Task: estimate the MACE-MPA-0 (machine-learned potential) result for cobalt(II) selenide (Cmcm) (-1% biaxial strain in the (001) plane).
Answer: atomic volume 14.8 Å³ per atom
When unstrained CoSe (P63/mmc) is measured, the volume is 15.12 Å³/atom (diffraction).

Q: What does r2SCAN+D3(BJ) give for Na2O (Fm-3m)?
A: The atomic volume is 13.5 Å³ per atom.
When it is measured, the volume is 14.25 Å³/atom (diffraction).

Task: estimate the DFT-PBEsol result for ordered Ga0.8Al0.2As (Imm2) (-0.75% uniaxial strain along [100]).
Answer: atomic volume 22.9 Å³ per atom

Task: estimate the DFT-PBE result for ordered TiSi0.5Ge0.5 (C2/m) (+2% biaxial strain in the (001) plane).
Answer: atomic volume 16.0 Å³ per atom

Q: What does DFT-PBEsol give for GaInSbAs (R3m)?
A: The atomic volume is 28.6 Å³ per atom.

Task: estimate the MACE-MPA-0 (machine-learned potential) result for Pd2Ni2SiGe3 (Pm).
Answer: atomic volume 14.6 Å³ per atom

Task: estimate the DFT-PBEsol result for layered perovskite strontium orthotitanate (+1.5% biaxial strain in the (100) plane).
Answer: atomic volume 13.7 Å³ per atom
Experiment gives unstrained Sr2TiO4 (I4/mmm) a volume of 13.58 Å³/atom (diffraction).

Task: estimate the DFT-PBE result for antimony trioxide (P-421c).
Answer: atomic volume 17.4 Å³ per atom
In the lab, Sb2O3 (Fd-3m) shows a volume of 17.34 Å³/atom (diffraction).

Task: estimate the PET-OMat-S (machine-learned potential) result for MnCdSe2 (Pm) (+1% biaxial strain in the (100) plane).
Answer: atomic volume 28.1 Å³ per atom

Task: estimate the DFT-PBE result for tin carbide (P63mc).
Answer: atomic volume 16.4 Å³ per atom

Q: What does DFT-PBEsol give for AsIn3O6 (R3)?
A: The atomic volume is 12.7 Å³ per atom.

Q: What does rev-vdW-DF2 give for CrVAs2Cl2 (P-6m2) (+1% uniaxial strain along [11-20])?
A: The atomic volume is 18.0 Å³ per atom.

Task: estimate the PBE+D3(BJ) result for 2H beta-gallium selenide (at 0.5 GPa).
Answer: atomic volume 24.1 Å³ per atom
In the lab, GaSe (P63/mmc) at ambient pressure shows a volume of 24.24 Å³/atom (diffraction).

Task: estimate the MACE-MPA-0 (machine-learned potential) result for PtPdNi2Si4 (Pm).
Answer: atomic volume 13.6 Å³ per atom

Q: What does DFT-PBE give for h-MgO (P63/mmc)?
A: The atomic volume is 11.3 Å³ per atom.
In experiments on MgO (Fm-3m), the volume is 9.33 Å³/atom (298 K, diffraction).

Task: estimate the DFT-PBE result for Ir6ZrCaSi4 (P6/mmm).
Answer: atomic volume 16.2 Å³ per atom

Task: estimate the GFN1-xTB (tight binding) result for In3P2As (P3m1).
Answer: atomic volume 27.0 Å³ per atom

Task: estimate the DFT-PBE result for potarite (HgPd) (P4/mmm).
Answer: atomic volume 18.1 Å³ per atom
In the lab, it shows a volume of 16.95 Å³/atom (diffraction).

Task: estimate the DFT (LDA) result for ordered Mg0.5Cd0.5Se (P3m1).
Answer: atomic volume 26.4 Å³ per atom

Q: What does MACE-MPA-0 (machine-learned potential) give for Ti2PbSrO6 (Amm2)?
A: The atomic volume is 12.7 Å³ per atom.

Task: estimate the MACE-MPA-0 (machine-learned potential) result for SnZr3Ba4O12 (P4/mmm) (+2% biaxial strain in the (001) plane).
Answer: atomic volume 15.7 Å³ per atom

Q: What does MACE-MPA-0 (machine-learned potential) give for In2ScYN4 (R-3m) (-1.5% uniaxial strain along [11-20])?
A: The atomic volume is 13.0 Å³ per atom.

Q: What does DFT-PBE give for BaHg2CTe (P3m1)?
A: The atomic volume is 27.6 Å³ per atom.

Q: What does PBE+D3(BJ) give for trigonal selenium (-1.6% uniaxial strain along [11-20])?
A: The atomic volume is 24.0 Å³ per atom.
In experiments on unstrained Se (P3121), the volume is 26.10 Å³/atom (diffraction).